{"compound": "CoNi4Cu2", "space_group": "C2/m, #12", "method": "DFT (PBEsol)", "volume [Å³ per atom]": 10.6}
{"compound": "Au3Cu", "space_group": "P21/m, #11", "method": "DFT (r2SCAN)", "volume [Å³ per atom]": 16.2, "experimental value": "Au3Cu (Pm-3m): volume 17.07 Å³/atom (diffraction)"}